Fe$_2$Co$_3$Ni$_3$ (space group Pmmm), +3% (001) biaxial strain; SevenNet-0 (machine-learned potential); volume 11.1 Å³ per atom
hafnium disilicide (HfSi$_2$) (space group Fm-3m); rev-vdW-DF2; volume 20.2 Å³ per atom [measured: HfSi2 (Cmcm): volume 16.23 Å³/atom (diffraction)]
magnesium tin nitride (MgSnN$_2$) (space group R3m); PBE+D3; volume 14.2 Å³ per atom
K$_5$CuSb$_2$ (space group R-3m), -2.4% (0001) biaxial strain; PET-OMat-S (machine-learned potential); volume 35.3 Å³ per atom